Task: estimate the optB88-vdW result for Ag2MgS2SiTe2 (C2, #5).
Answer: calculated bandgap 0.96 eV

Task: estimate the HSE06+D3(BJ) result for triclinic Hg$_{2}$ZnS$_{3}$ (P1).
Answer: calculated bandgap 1.83 eV

Q: What does r2SCAN meta-GGA give for a sheet of MnNiSTe (R3m) (1 layer) (remark: doubtful)?
A: The calculated bandgap is 0.00 eV.

Task: estimate the HSE06 hybrid DFT result for the (1 0 0) surface plane of tetragonal Mo$_{2}$Ta$_{5}$ (I4/mmm) (d$_{slab}$ = 4.8 Å).
Answer: calculated bandgap 0.00 eV

Task: estimate the TM result for Li2NaAsO4 (#31).
Answer: calculated bandgap 4.27 eV

Q: What does PBEsol+DMFT give for the (1 0 0) surface plane of tetragonal TiLaGe (P4/nmm) (d$_{slab}$ = 8.2 Å)?
A: The calculated bandgap is 0.00 eV.

Task: estimate the r2SCAN meta-GGA result for rhombohedral NiLiH$_{3}$ (R$\bar{3}$m).
Answer: calculated bandgap 0.00 eV

Q: What does HSE06 hybrid DFT give for the (100) surface of IrAlO4 (Cmmm) (12.4 Å film)?
A: The calculated bandgap is 0.00 eV.

Task: estimate the HSE06 hybrid DFT result for In8Al4P6Sb5As (Cm).
Answer: calculated bandgap 0.17 eV

Q: What does rVV10+SOC give for a two-dimensional structure of orthorhombic NpI$_{3}$ (Cmcm) (N = 2 layers)?
A: The calculated bandgap is 0.39 eV.

Task: estimate the DFT (PBEsol) result for the (110) surface of MgCN2 (I-42d) (15.8 Å film) (remark: doubtful: the cells may differ in a second way, such as a distortion that only some of them made, so their differences needn't come from the stated change).
Answer: calculated bandgap 4.07 eV

Q: What does HSEsol give for cubic InAg$_{2}$Ca (Fm$\bar{3}$m)?
A: The calculated bandgap is 0.00 eV.

Q: What does HSE06 hybrid DFT give for the (11-20) surface of AgCu4Al3 (P3m1) (5.5 Å film)?
A: The calculated bandgap is 0.00 eV.

Task: estimate the rev-vdW-DF2 result for WSSe (Pmma).
Answer: calculated bandgap 0.91 eV
Experiment gives WSSe (P3m1) an optical gap of 1.84 eV (film, 1 layer, photoluminescence band centre).

Task: estimate the HSE06 hybrid DFT result for a (010) surface slab of Sn$_{2}$SrSe$_{3}$ (thickness: approx. 11 Å, indexing: ordered cell, substitution: Te for outermost Se).
Answer: calculated bandgap 1.08 eV

Q: What does r2SCAN+SOC give for the (1 0 0) surface plane of tetragonal Ta$_{2}$ZrHfSi$_{2}$ (I4mm) (d$_{slab}$ = 5.7 Å)?
A: The calculated bandgap is 0.00 eV.

Q: What does DFT-LDA give for cubic FeRu$_{2}$Ta (Fm$\bar{3}$m)?
A: The calculated bandgap is 0.00 eV.

Task: estimate the r2SCAN meta-GGA result for the (100) surface of TiRhPtZn (I-4m2) (6.0 Å film).
Answer: calculated bandgap 0.00 eV

Task: estimate the HISS result for Y2Pt3Cu (P63/mmc).
Answer: calculated bandgap 0.00 eV

Q: What does HSE06 hybrid DFT give for the (1 1 0) surface plane of cubic Al$_{3}$V$_{2}$ (P4$_{1}$32) (d$_{slab}$ = 9.4 Å)?
A: The calculated bandgap is 0.00 eV.

Task: estimate the HISS+SOC result for the (0 0 1) surface plane of monoclinic Zr$_{2}$Sc$_{2}$N$_{3}$ (C2/m) (d$_{slab}$ = 10.9 Å).
Answer: calculated bandgap 0.00 eV

Task: estimate the PBE0 result for K2NiF4-type Ca$_{2}$GeO$_{4}$.
Answer: calculated bandgap 5.83 eV

Q: What does r2SCAN meta-GGA give for the (10$\bar{1}$0) surface plane of hexagonal Ga$_{3}$PdRh$_{2}$Sc$_{3}$ (P$\bar{6}$2m) (d$_{slab}$ = 18.6 Å)?
A: The calculated bandgap is 0.00 eV.

Q: What does HSE06 hybrid DFT give for the (0 0 1) surface plane of triclinic CuMn$_{2}$As$_{2}$O$_{8}$ (P$\bar{1}$) (d$_{slab}$ = 12.3 Å)?
A: The calculated bandgap is 2.51 eV.